MnVB2 (Pmc2_1, no. 26) / r2SCAN meta-GGA / largest atomic moment 2.41 μB / magnetisation 0.68 T / size of the spin polarisation at Fermi level 38 %
Fe3O4 (C2/m) / HSE06 hybrid DFT / largest atomic moment 3.98 μB / magnetisation 0.62 T / lead of parallel spins over the best other order -178 meV per magnetic atom [experiment: Fe3O4 (Fd-3m): ordered moment = 3.82 μB (for Fe, A site, polarized neutron diffraction); Fe3O4 (magnetite, Fd-3m): saturation magnetisation = 0.603 T (298 K)]
BaUAu4 (P6/mmm) / DFT (PBE) / largest atomic moment 2.46 μB / magnetisation 0.00 T / size of the spin polarisation at Fermi level 0.0 % / lead of parallel spins over the best other order -1 meV per magnetic atom
Nb2CeO6 (Cmmm, no. 65) / r2SCAN+U (remark: the magnetic order is undecided) / largest atomic moment 0.94 μB / magnetisation 0.00 T / size of the spin polarisation at Fermi level 0.0 % / lead of parallel spins over the best other order -3 meV per magnetic atom
TaCs3Te5 (Cmc2_1, no. 36) / r2SCAN meta-GGA / largest atomic moment 0.09 μB / magnetisation 0.01 T / size of the spin polarisation at Fermi level 23 % / lead of parallel spins over the best other order 1 meV per magnetic atom
3R-silver nickel oxide (R-3m, no. 166) / r2SCAN meta-GGA (remark: the magnetic order is undecided) / largest atomic moment 0.98 μB / magnetisation 0.26 T / size of the spin polarisation at Fermi level 100 % / lead of parallel spins over the best other order 1 meV per magnetic atom [experiment: AgNiO2 (2H hexagonal, charge-ordered sqrt3 x sqrt3 cell, P6322): ordered moment = 1.522 μB (for Ni, 4 K, neutron powder diffraction)]
EuLu2ZnAl2 (I4/mmm) / r2SCAN meta-GGA / largest atomic moment 6.89 μB / magnetisation 0.00 T / size of the spin polarisation at Fermi level 0.0 % / lead of parallel spins over the best other order -7 meV per magnetic atom
RhVO4 (C2/m) / r2SCAN meta-GGA (remark: the magnetic order is undecided) / largest atomic moment 0.16 μB / magnetisation 0.03 T / size of the spin polarisation at Fermi level 40 % / lead of parallel spins over the best other order 2.5 meV per magnetic atom
CrNaRb2I6 (P-3m1, no. 164) / r2SCAN meta-GGA / largest atomic moment 3.12 μB / magnetisation 0.00 T / lead of parallel spins over the best other order -3 meV per magnetic atom
Mn2ScO5 (Cmcm) / r2SCAN meta-GGA / largest atomic moment 2.88 μB / magnetisation 0.00 T / size of the spin polarisation at Fermi level 0.0 % / lead of parallel spins over the best other order -41 meV per magnetic atom
CoNaCs2As2 (C2/m, no. 12) / r2SCAN meta-GGA / largest atomic moment 2.12 μB / magnetisation 0.00 T / lead of parallel spins over the best other order -119 meV per magnetic atom
ZnFe3O10P2 (P2_1/m, no. 11) / r2SCAN+U / largest atomic moment 3.92 μB / magnetisation 0.00 T / lead of parallel spins over the best other order -76 meV per magnetic atom